polar orthorhombic (Pca21) ZrO2 with Ca on 3.12% of the cation sites and compensating vacancies on 1.56% of the O sites, (001) film at -1% biaxial strain, one quasi-random Zr31CaO63 cell
functional: r2SCAN+rVV10
remark: not checked against measurements
unit-cell dimension a: 5.220 Å
b-axis lattice parameter: 5.014 Å
lattice parameter c: 5.137 Å

a (110) superlattice of rutile TiO2 and HfO2, 2 and 1 cation planes in turn, stress-free, space group P-1, the ideal rutile cell's axes a ≤ b
functional: r2SCAN+rVV10
remark: not checked against measurements; the rutile cell can't hold a distortion that may lower it
length of lattice vector a: 4.686 Å
unit cell parameter b: 4.696 Å
c: 3.062 Å
cell volume divided by the number of formula units: 33.67 Å3
maximum deviation from 90° of the angles between lattice vectors: 1.4 deg

planar-constrained hexagonal h-AlN with 4.17% of the cations replaced by Gd, stress-free, one quasi-random Al46Gd2N48 cell
functional: r²SCAN
remark: not checked against measurements
unit-cell dimension a: 3.324 Å
lattice parameter c: 4.211 Å

GaN (wurtzite), Ca content 12.5% and Sn content 12.5% of cation sites, stress-free, one quasi-random Ga36Ca6Sn6N48 cell
functional: r²SCAN
remark: not checked against measurements
unit-cell dimension a: 3.303 Å
lattice parameter c: 5.311 Å

AlB2-type scandium diboride
functional: r²SCAN
length of lattice vector a: 3.1422 Å
c: 3.5261 Å
measured: a = 3.15, c = 3.504 Å (single crystal, 213 K, single-crystal X-ray diffraction)

MgCd (space group Pmma), axes b < a < c
functional: GGA-PBEsol
length of lattice vector a: 4.941 Å
unit-cell parameter b: 3.197 Å
c: 5.194 Å
measured: a = 5.005, b = 3.227, c = 5.277 Å (diffraction, on the paper's own axes)

GaN (wurtzite), Ca content 8.33% and Sn content 8.33% of cation sites, stress-free, one quasi-random Ga40Ca4Sn4N48 cell
functional: HSE
remark: not checked against measurements
unit-cell dimension a: 3.259 Å
lattice parameter c: 5.262 Å

D022-TiGa3 (space group I4/mmm)
functional: RPBE
length of lattice vector a: 3.8401 Å
c: 8.9017 Å
measured: a = 3.795, c = 8.748 Å (diffraction)

anatase TiO2 with 1 Al for Ti and 1 Cl for O in 16 formula units, lowest arrangement found, stress-free, space group P1, the ideal anatase cell's axes a ≤ b
functional: DFT-LDA
remark: not checked against measurements
length of lattice vector a: 3.728 Å
unit cell parameter b: 3.787 Å
c: 9.454 Å
cell volume divided by the number of formula units: 33.37 Å3
maximum deviation from 90° of the angles between lattice vectors: 0.2 deg

cubic LiIrIn₂ (space group Fm3̄m)
functional: r²SCAN
length of lattice vector a: 6.4797 Å
measured: a = 6.464 Å (diffraction)

NaCl-type GaN with magnesium substituting for 12.5% of the cations and charge-balancing vacancies at 4.17% of the nitrogen positions, stress-free, one quasi-random Ga42Mg6N46 cell
functional: r2SCAN+rVV10
remark: not checked against measurements
unit-cell dimension a: 4.239 Å

Pca2₁ ZrO₂ with 18.8% Ti on the cation sites, stress-free, one quasi-random Zr26Ti6O64 cell
functional: DFT-LDA
remark: not checked against measurements
unit-cell dimension a: 5.174 Å
b-axis lattice parameter: 4.950 Å
lattice parameter c: 4.981 Å

orthorhombic V₂IrB₂ (space group Pnnm), axes c < a < b
functional: r²SCAN
length of lattice vector a: 7.134 Å
unit-cell parameter b: 9.226 Å
c: 3.074 Å

layered h-AlN (constrained flat) with 16.7% Sc on the cation sublattice and the dopants restricted to every other c-plane, stress-free, Al40Sc8N48 cell
functional: GGA-PBEsol
unit-cell dimension a: 3.370 Å
lattice parameter c: 4.210 Å

wurtzite-structure ZnO with 33.3% of its cation sites occupied by Cd, stress-free, one quasi-random Zn32Cd16O48 cell
functional: r²SCAN
remark: not checked against measurements
unit-cell dimension a: 3.361 Å
lattice parameter c: 5.365 Å

vacancy-compensated Ga-doped Pca2₁ ZrO₂, Ga on 12.5% of cation sites and vacancies on 3.12% of O sites, (111) film at +2% biaxial strain, one quasi-random Zr28Ga4O62 cell
functional: r2SCAN+rVV10
remark: not checked against measurements; the polar phase is strongly distorted
unit-cell dimension a: 5.294 Å
b-axis lattice parameter: 5.056 Å
lattice parameter c: 5.135 Å